Crystal & Space group & Theory & Static ε$_{r}$ & measured \\
\hline
BaTeS$_{3}$ & No. 33 & r2SCAN and r2SCAN+rVV10 & 12 & - \\
CuGa$_{2}$AsS$_{2}$ & No. 119 & r2SCAN & 12 & - \\
Cu$_{2}$ZnSnSeS$_{3}$ & No. 1 & r2SCAN & 13 & - \\
Bi$_{2}$O$_{2}$Se & No. 15 & r2SCAN and r2SCAN+rVV10 & 56 & Bi2O2Se (I4/mmm): static permittivity = 150 (along c) \\
14H-SiC & No. 156 & r2SCAN & 10 & SiC (α, P63mc): static permittivity = 9.7 (298 K, DC) \\
BaZnAlF7 & P21/c & r2SCAN & 8 & - \\
Nb$_{2}$RuPtSn$_{2}$ & No. 122 & r2SCAN & 33 & - \\
LaAgMgTe$_{3}$ & No. 11 & r2SCAN and r2SCAN+rVV10 & 20 & - \\
claudetite (As$_{2}$O$_{3}$) & - & r2SCAN and r2SCAN+rVV10 & 7 & As2O3 (senarmontite type, Fd-3m): static permittivity = 3.3 \\
NASICON-type BaZr$_{4}$(PO$_{4}$)$_{6}$ & - & r2SCAN & 11 & - \\
LaBSe$_{3}$ & No. 33 & r2SCAN & 16 & - \\
CsXeF$_{7}$ & No. 198 & r2SCAN & 7 & - \\
SrMgP3O2N5 & P21/c & r2SCAN & 10 & - \\
Zr(H2PO4)(PO4)·2H2O & P21 & r2SCAN and r2SCAN+rVV10 & 7 & - \\
Al$_{9}$Si$_{2}$O$_{16}$(BO$_{3}$) & No. 8 & r2SCAN & 7 & - \\
CuAlGeTe$_{4}$ & No. 82 & r2SCAN and r2SCAN+rVV10 & 14 & - \\
BaSr$_{2}$Sb$_{2}$ & No. 164 & r2SCAN and r2SCAN+rVV10 & 13 & - \\
Mg3GeTe4 & I-42m & r2SCAN and r2SCAN+rVV10 & 10 & - \\
Cu$_{2}$In$_{2}$Te$_{3}$S & No. 5 & r2SCAN and r2SCAN+rVV10 & 14 & - \\
RbMnSb & P4/nmm & r2SCAN+rVV10 and PBEsol+U & 11 & - \\
suanite (Mg$_{2}$B$_{2}$O$_{5}$) & - & r2SCAN & 7 & Mg2B2O5 (P-1): static permittivity = 6.6 (polycrystal, 97% dense, dielectric resonator) \\
Ho$_{2}$NiB$_{4}$O$_{10}$ & No. 14 & r2SCAN+U and HSE06 & 9 & - \\
Li$_{2}$EuSiO$_{4}$ & No. 152 & PBEsol+U & 9 & - \\
thortveitite-type Zn$_{2}$V$_{2}$O$_{7}$ & - & r2SCAN & 42 & Zn2V2O7 (C2/c): static permittivity = 9.67 (polycrystal, microwave dielectric measurement) \\